DFT results

Crystal  Symmetry  Case  measured  Functional  Remark  Result
Zn5S4Te  R3m  at 3 GPa  -  GW (G0W0 from r2SCAN)  -  calculated min. direct gap 1.502 eV
MgSnF6  C2/m, #12  -  -  r2SCAN  -  minimum optical phonon frequency ω_min at the Γ point (imaginary modes negative) -42.10 1/cm; mean electronic dielectric constant ε_∞ 1.956; orientationally averaged refractive index in the long-wavelength limit 1.399
CsNaZnO2  C2/c, #15  -  -  PBEsol  -  directionally averaged hole effective mass (harmonic mean) 1.582 m0; modulus of rigidity (Hill average) 20.09 GPa; Hill Young's modulus E_H 53.85 GPa; VRH Poisson's ratio 0.340; isotropic aggregate V_P 4.014 km/s
HgZnSSe  R3m  -  -  HSE06  -  calculated energy band gap 0.68 eV
Ti2CGe MAX phase  -  +1.5% biaxial strain in the (10-10) plane  -  r2SCAN  -  near-Fermi-level density of states (DOS, window half-width ≈ 0.2 eV) 0.405 states/eV per atom; strain energy 6.488 meV/atom; direction-averaged in-plane stress σ_ip (positive for tension) 5.042 GPa
TaRhNi4  F-43m  -  -  r2SCAN+rVV10  -  near-Fermi-level density of states (DOS, window half-width ≈ 0.2 eV) 1.018 states/eV per atom
Zr6ZnSn  Pm-3, #200  -  -  SG4  -  near-Fermi-level density of states (DOS, window half-width ≈ 0.2 eV) 1.104 states/eV per atom
BaLuPd2Ga2  P-3m1, #164  -  -  PBEsol  -  electron-phonon resistivity at 300 K 33.5 uOhm cm
MgPb3SnS5  R3m, #160  -3.6% uniaxial strain along [0001]  -  PBEsol  -  cell volume per atom 23.4 A^3/atom
Ag3AuSn2  P-3m1  on the lattice of Pd3AuSn2  -  LDA  -  near-Fermi-level density of states (DOS, window half-width ≈ 0.2 eV) 0.330 states/eV per atom
HfNbO4  I4_1md, #109  -  -  r2SCAN  without LO-TO splitting  highest optical phonon frequency at Γ 725 1/cm
CsNaZrF6  P312, #149  -  -  PBEsol  doubtful  CBM effective mass 0.76 m0
K2AuCuSe2  C2/m, #12  -  -  LDA  -  minimum optical phonon frequency ω_min at the Γ point (imaginary modes negative) 22.80 1/cm
Hf2MnRu  Fm-3m  on the lattice of Ta2MnRu  -  r2SCAN  -  calculated energy band gap 0.00 eV
Ti3CuB4  Pmmm  -  -  PET-OMAD-S (machine-learned potential)  -  modulus of rigidity (Hill average) 160.0 GPa; Hill Young's modulus E_H 377.3 GPa; VRH Poisson's ratio 0.179; isotropic aggregate V_P 8.761 km/s; S-wave velocity of the polycrystalline material 5.476 km/s; Debye temperature from elastic constants 840.9 K
BAs  R-3m, #166  -  BAs (F-43m): thermal conductivity 1200 W/(m K) (300 K); BAs (zincblende, F-43m): thermal conductivity 11.4 W/(cm K), thermal conductivity 1180 W/(m K) (single crystal, 298 K, isotopically pure 11B, highest of many spots, time-domain thermoreflectance)  r2SCAN  -  minimum optical phonon frequency ω_min at the Γ point (imaginary modes negative) 130.1 1/cm; isotropic average of the lattice thermal conductivity tensor at 300 K 209.6 W/mK; κ_L (⊥ c, 300 K) 235.7 W/mK; κ_ph ∥ c at 300 K 157.4 W/mK; orientation-averaged phonon thermal conductivity at 300 K for isotopically pure material 216.0 W/mK